| compound | space group | system | method | result | measured |
|---|---|---|---|---|---|
| K2Cu3Se3 | P4/nmm | - | DFT-PBE | mass density 4.60 g/cm^3; energy above the convex hull of competing phases 52 meV/atom; cohesive energy 3.07 eV/atom; D(E_F) 0.52 per eV per atom | - |
| GaN: GaN with 1 Mg, 2 O and 1 H added, and 1 N removed, in charge state −2, structure 00b14b | - | - | Our DFT code (PBEsol) | energy relative to the starting structure -1.12 eV | - |
| Sr2PCl | Fd-3m | - | DFT-HSE06 | theoretical E_g (direct) 2.10 eV | - |
| PbCd2Br6 | R-3m | - | r²SCAN+rVV10 | cell volume per atom 30.6 Å3/atom | - |
| LiSrAl4O6N | P31c | - | DFT-r2SCAN | mass density 3.42 g/cm^3; cohesive energy 5.93 eV/atom | - |
| NpOsB4 | Cmmm | - | DFT-r2SCAN | maximum local moment m_max 2.97 Bohr magnetons; J_s 0.00 T; absolute DOS spin polarization at E_F 0.0 %; FM stabilisation energy against the most favourable competing order -23 meV per magnetic atom | - |
| LiNbO2 | P63/mmc | - | DFT-r2SCAN | modulus of rigidity (G) 111 GPa; Young's modulus 273 GPa | - |
| AcPtSn | P63/mmc | (0001) surface plane | r²SCAN+rVV10 | surface energy per unit area 1.24 J m⁻² | - |
| ThOsIrSiP | P4/nmm | - | DFT-r2SCAN | mass density 13.22 g/cm^3; energy above the convex hull of competing phases -8 meV/atom; cohesive energy 6.86 eV/atom; D(E_F) 0.51 per eV per atom | - |
| CaThGe3 | Pmma | - | DFT-r2SCAN | formation energy per atom -0.62 eV/atom | - |
| LiBa2I5 | I4/mcm | (0 0 1) surface plane | r²SCAN+rVV10 | ionization potential 5.26 eV | - |
| KTh3As4 | R-3m | - | DFT-r2SCAN | mass density 7.21 g/cm^3; cohesive energy 5.16 eV/atom; D(E_F) 0.284 per eV per atom | - |
| ThPO | C2/m | - | r²SCAN+rVV10 | theoretical E_g (direct) 0.35 eV | - |
| Se in Al39Ga9N48 at −1% strain | - | - | HSE (32% exact exchange) | ΔE_mix (unstrained binary reference) 21 meV per cation | - |
| Au2Be | I4/mmm | (1 0 5) surface plane | DFT-PBE | surface energy per unit area 0.89 J m⁻² | - |
| Pr2YPt2 | C2/m | - | DFT-r2SCAN | formation energy per atom -1.04 eV/atom | - |
| NaLuO2 | C2 | - | DFT-r2SCAN | cell volume per atom 12.6 Å3/atom | - |
| BaFe2Al9 | P6/mmm | - | DFT-r2SCAN | cell volume per atom 18.1 Å3/atom | - |
| Cu: the Cu(111) surface with 2 C and 2 O added, and 1 Cu removed, structure 09bccd | - | - | Our DFT code (PBEsol) | energy relative to the starting structure -2.23 eV | - |
| LaEuPd6 | P4/mmm | H interstitial (H_{i}) | DFT-r2SCAN | H binding energy (one added atom) 0.35 eV; ΔV on adding one H atom 3.4 Å3; Δμ_tot of the cell upon incorporation of a single H atom 0.01 Bohr magnetons | - |
| Ba2ScO3I | P4/nmm | - | HSE06+D3 | cell volume per atom 20.3 Å3/atom | - |
| boron arsenide | R3m | - | DFT-r2SCAN | r2SCAN electronic dielectric constant 9.25 | - |
| Rh2In2Sn | Immm | - | DFT-r2SCAN | cell volume per atom 19.2 Å3/atom | - |
| BaAcAl6 | P4/nmm | interstitial H | DFT-r2SCAN | H binding energy (one added atom) 0.72 eV; ΔV on adding one H atom -1.8 Å3; Δμ_tot of the cell upon incorporation of a single H atom -1.42 Bohr magnetons | - |
| Pt3Si | I4/mcm | (2 1 1) surface plane | DFT-r2SCAN | work function Φ 5.33 eV | - |
| Cu2Al4Te7 | C2 | - | DFT-r2SCAN | formation energy per atom -0.48 eV/atom | - |
| Hf2As2S7 | Pm | - | DFT-HSE06 | theoretical band gap 1.38 eV | - |
| selenium–gallium complex in a silicon layer of thickness 8 µm and dopant density 3×10¹⁴ cm⁻³ | - | - | VASP (PBE, full mesh) | first defect level above the valence band maximum 0.792 eV; last level's depth below the conduction band minimum 0.363 eV; log10(J_dark) -17.9 A/cm² | - |
| Ru5Ir3B4 | P-6m2 | - | DFT-r2SCAN | cell volume per atom 11.4 Å3/atom | - |
| W2TcSn | Fm-3m | (111) surface | r²SCAN+rVV10 | surface energy per unit area 1.32 J m⁻² | - |
| LaMg2 | P63/mmc | - | DFT-r2SCAN | cell volume per atom 28.4 Å3/atom | LaMg2 (Fd-3m): volume = 28.27 Å³/atom (diffraction) |
| Cs2Mg2(SO4)3 | P213 | - | r²SCAN+U, scaled to measurement | photoluminescence (PL) emission energy of divalent manganese from r2SCAN with a Hubbard U correction 2.25 eV | - |